Computed values

hybrid DFT (HSE06) run on Au3Cu8 (C2/m) finished: volume per atom = 14 Å³ per atom
DFT (r2SCAN) run on CsBrF6 (R-3m) finished: volume per atom = 18 Å³ per atom [experiment: CsBrF6 (R-3): volume 17.48 Å³/atom (diffraction)]
PET-OMat-S (machine-learned potential) run on Fe4Co2SnSi (P-4m2) finished: volume per atom = 12 Å³ per atom
DFT (PBEsol) run on Ti3Pd5 (P4/mmm) finished: volume per atom = 15 Å³ per atom
MACE-MPA-0 (machine-learned potential) run on HfTi2N (Cmmm) finished: volume per atom = 15 Å³ per atom
DFT-LDA run on EuGe2-type BaSi2 finished: volume per atom = 24 Å³ per atom [experiment: volume 25.20 Å³/atom (diffraction)]
DFT (PBEsol) run on Ta3Co4Ge2Si2 (Immm) finished: volume per atom = 13 Å³ per atom
MACE-MPA-0 (machine-learned potential) run on Sr2SnO2S2 (C2/m) finished: volume per atom = 20 Å³ per atom